r²SCAN predicts that AlMn₂B₂ MAB phase has a density of states within about 0.2 eV of the Fermi level of 0.319 states/eV per atom, a spin polarisation near the Fermi level of 65.50 % and a largest spin moment on one atom of 0.534 μB. When AlMn2B2 (Cmmm) is measured, the ordered moment is 0.71 μB (for Mn, 1.6 K, neutron powder diffraction).
GGA-PBEsol predicts that Pd₂Ba₂SiGe₅ (space group Amm2, orthorhombic) (+3.6% shear strain between [010] and [100]) has a density of states within about 0.2 eV of the Fermi level of 0.352 states/eV per atom and a shear stress of 1.138 GPa.
WC gives VMoN (space group P3m1, trigonal) a density of states within about 0.2 eV of the Fermi level of 0.690 states/eV per atom and a mean Fermi velocity of 4.702 10⁵ m/s.
TM gives CuRhRuTa (space group Pmmm, orthorhombic) a density of states within about 0.2 eV of the Fermi level of 0.922 states/eV per atom and a mean Fermi velocity of 2.702 10⁵ m/s.
SCAN predicts that YMg₂Si₂ (space group P4/mmm, tetragonal) (+1.6% biaxial strain in the (001) plane) has a density of states within about 0.2 eV of the Fermi level of 0.309 states/eV per atom.
WC gives CaAg2GaS4 (space group I-42m) (on the lattice of SrAg2GaS4) a density of states within about 0.2 eV of the Fermi level of 0.343 states/eV per atom.
r²SCAN gives VTiSi (space group I4/mmm) a density of states within about 0.2 eV of the Fermi level of 0.774 states/eV per atom, a Drude plasma energy (in the basal plane) of 4.128 eV, a resistivity times mean free path, ρλ (mean over directions) of 11.72 10⁻¹⁶ Ω m², a resistivity times mean free path, ρλ (in the basal plane) of 9.491 10⁻¹⁶ Ω m² and a resistivity times mean free path, ρλ (along c) of 22.06 10⁻¹⁶ Ω m².
rev-vdW-DF2 predicts that Hf₅C (space group R-3m, rhombohedral) has a density of states within about 0.2 eV of the Fermi level of 0.897 states/eV per atom.
HSE gives Zr2VC3 (space group P-3m1) a density of states within about 0.2 eV of the Fermi level of 0.286 states/eV per atom, a shear modulus (Hill average) of 192.9 GPa, a Young's modulus (Hill average) of 465.4 GPa, an elastic constant C11 of 509.9 GPa, an elastic constant C12 of 138.1 GPa and an elastic constant C13 of 138.8 GPa.
HISS predicts that Ta₂Se (space group P4/nmm, tetragonal) has a density of states within about 0.2 eV of the Fermi level of 0.509 states/eV per atom.
optB88-vdW gives ZnAg₃La₄ (space group P4/mmm, tetragonal) (at 2 GPa) a density of states within about 0.2 eV of the Fermi level of 1.056 states/eV per atom.
GGA-PBEsol predicts that Al₃Rh₂ (space group I4/mmm, tetragonal) has a density of states within about 0.2 eV of the Fermi level of 0.558 states/eV per atom, a Drude plasma energy (mean over directions) of 4.287 eV, a Drude plasma energy (in the basal plane) of 4.944 eV, a Drude plasma energy (along c) of 2.502 eV, a resistivity times mean free path, ρλ (mean over directions) of 11.08 10⁻¹⁶ Ω m² and a resistivity times mean free path, ρλ (in the basal plane) of 8.373 10⁻¹⁶ Ω m².